Within HSE06, Al<sub>3</sub>Rh<sub>2</sub>Fe (space group P4/mmm, No. 123) is found to have a softest optical mode frequency at q = 0 (negative if unstable) of 128.1 cm^-1.
Al<sub>3</sub>Mo<sub>3</sub>NbTi (space group Pmm2, No. 25) was studied in r2SCAN, where its calculated energy band gap equals 0.00 eV.
lead(II) molybdate (PbMoO<sub>4</sub>) (space group I4<sub>1</sub>/a, No. 88) (P = 16 GPa) was studied in HSE06, where its atomic volume equals 12.9 A^3/atom. Experimentally, PbMoO4 (I41/a) at ambient pressure has a volume of 14.90 Å³/atom (diffraction).
Within r²SCAN+SOC, ZnLu<sub>2</sub>Ge<sub>2</sub> (space group Immm, No. 71) is found to have a heat of formation of -0.66 eV per atom.
Within PET-OMat-S (machine-learned potential), Ba3SrRh2O9 (space group P-3m1) is found to have a softest optical mode frequency at q = 0 (negative if unstable) of -117.8 cm^-1.
Al<sub>2</sub>Ga<sub>2</sub>B<sub>3</sub>N<sub>7</sub> (space group Imm2, No. 44) was studied in r2SCAN, where its atomic volume equals 8.6 A^3/atom.
Within PBEsol, Ga<sub>2</sub>Ni<sub>4</sub>GdLa (space group P-6m2, No. 187) is found to have an atomic volume of 16.9 A^3/atom.
Within PBEsol, Ta5Ag3 (space group C2/m) (+1.6% biaxial strain in the (010) plane, other dimensions held) is found to have a density of states within about 0.2 eV of the Fermi energy of 0.867 states/eV per atom, a strain-induced change in total energy of 10.13 meV per atom and a half-trace of the in-plane stress tensor (compression negative) of 5.997 GPa.
Within PET-OMat-S (machine-learned potential), WRu4Ag3 (space group I4/mmm) is found to have a Hill shear modulus of 79.28 GPa, an isotropic Young's modulus in the Voigt–Reuss–Hill (VRH) scheme of 208.4 GPa, an elastic constant C<sub>11</sub> of 285.5 GPa, an elastic constant C<sub>12</sub> of 154.6 GPa, an elastic constant C<sub>13</sub> of 143.1 GPa and an elastic constant C<sub>33</sub> of 240.2 GPa.
Pt5ZnAl2 (space group Cmmm) was studied in TASK, where its reflectance R at λ = 589 nm equals 56.44 %, its refractive index n (λ = 589 nm) equals 3.628, its extinction coefficient at 589 nm equals 3.450, its refractive index n (λ = 193 nm) equals 1.765 and its extinction coefficient at 193 nm equals 1.589.
Within r2SCAN, AgCoW<sub>2</sub> (space group Pmm2, No. 25) (P = 8 GPa) is found to have a maximum distance from Ag to its first-shell neighbors of 2.836 Å and a ΔV/V<sub>0</sub> of -3.015 %.
Within r2SCAN, SnGa<sub>5</sub>Ba<sub>5</sub> (space group P-6m2, No. 187) (under biaxial strain of +1.2% in the (0001) plane) is found to have an atomic volume of 31.9 A^3/atom.
CoAuNa<sub>2</sub>O<sub>4</sub> (space group Pm, No. 6) (under biaxial strain of +1% in the (100) plane) was studied in HSE06, where its calculated energy band gap equals 3.58 eV.
SnNbS<sub>4</sub> (space group C2/m, No. 12) was studied in r²SCAN+D3(BJ), where its atomic volume equals 21.7 A^3/atom.
Within MACE-MPA-0 (machine-learned potential), AgIr<sub>7</sub> (space group Fm-3m, No. 225) is found to have a softest optical mode frequency at q = 0 (negative if unstable) of 69.49 cm^-1.
Within PET-OMat-S (machine-learned potential), Ni<sub>2</sub>Pt<sub>2</sub>FeMn (space group P2, No. 3) (remark: doubtful) is found to have an atomic volume of 13.0 A^3/atom.
Within PBEsol, NiPtCo<sub>3</sub>Ru<sub>5</sub> (space group P4mm, No. 99) is found to have an atomic volume of 12.3 A^3/atom.
Mo<sub>13</sub>Cu<sub>3</sub> (space group Amm2, No. 38) was studied in EAM (force field), where its softest optical mode frequency at q = 0 (negative if unstable) equals 117.8 cm^-1.
alpha-strontium metasilicate (space group C2/c, No. 15) (uniaxially strained by -1.2% along [010]) was studied in PET-OMat-S (machine-learned potential), where its strain-induced change in total energy equals 0.533 meV per atom and its σ (uniaxial, tension positive) equals -0.927 GPa.
Pd6CoNi2Sn3 (space group C2/m) was studied in MACE-MPA-0 (machine-learned potential), where its atomic volume equals 15.5 A^3/atom.
Within PBEsol, Pd<sub>8</sub>Pt<sub>2</sub>Mn (space group C2/m, No. 12) (AFM stacking of FM (110) layers) is found to have a density of states within about 0.4 eV of the Fermi energy of 1.338 states/eV per atom, a maximum atom-resolved spin moment of 3.868 μB and an energy relative to the FM-initialized state of -17.49 meV per Mn atom.
Within PBEsol, Zr6GeSb (space group Pm-3) is found to have a density of states within about 0.2 eV of the Fermi energy of 1.291 states/eV per atom, a Hill shear modulus of 45.85 GPa, an isotropic Young's modulus in the Voigt–Reuss–Hill (VRH) scheme of 121.4 GPa, an elastic constant C<sub>11</sub> of 218.3 GPa, an elastic constant C<sub>12</sub> of 63.30 GPa and an elastic constant C<sub>44</sub> of 31.80 GPa.
Cu<sub>6</sub>PtNb<sub>2</sub>Ti (space group P4mm, No. 99) was studied in AM05, where its atomic volume equals 13.4 A^3/atom.
Within r²SCAN+D3(BJ), arsenic(III) selenide (As<sub>2</sub>Se<sub>3</sub>) (space group Pnma, No. 62) is found to have an electron effective mass m* of 0.30 mₑ. Experimentally, As2Se3 (phase not stated) has an electron mass of 0.36 m_e.
Within rVV10, C<sub>22</sub>H<sub>12</sub>S<sub>4</sub> (space group P-1, No. 2) (P = 3 GPa) (remark: doubtful: the cell isn't fully relaxed) is found to have a hole effective mass m<sub>h</sub>* harmonically averaged over directions of 3.617 mₑ.
Co<sub>4</sub>WHf<sub>5</sub> (space group P4/mmm, No. 123) was studied in PET-OMat-S (machine-learned potential), where its bulk modulus B<sub>0</sub> equals 153 GPa.
Within PBEsol, In<sub>5</sub>Cu<sub>2</sub> (space group C2/m, No. 12) is found to have a length of lattice vector a of 5.587 Å, a length of lattice vector b of 3.339 Å, a c-axis lattice parameter of 15.97 Å, a crystallographic density D<sub>x</sub> of 7.923 g/cm³, a nearest-neighbor distance averaged over all atoms of 2.852 Å and a conventional unit-cell parameter β of 99.43 deg.
Within PET-OMat-S (machine-learned potential), CoMnGe (space group P-62m, No. 189) is found to have a softest optical mode frequency at q = 0 (negative if unstable) of 82.23 cm^-1.
Within HSE06, VTaIn<sub>6</sub>O<sub>8</sub> (space group Pmm2, No. 25) is found to have a maximum distance from Ta to its first-shell neighbors of 1.869 Å.
AlIn5Sb6 (space group P31m) was studied in r2SCAN, where its heat of formation equals -0.24 eV per atom.
Within PBEsol+DMFT, Al<sub>5</sub>Mn<sub>2</sub>Sc (space group I4/mmm, No. 139) (under biaxial strain of +1.6% in the (001) plane, other dimensions fixed) is found to have a calculated energy band gap of 0.00 eV.
AuCu2Al (space group P4/mmm) was studied in EAM (force field), where its atomic volume equals 14.5 A^3/atom.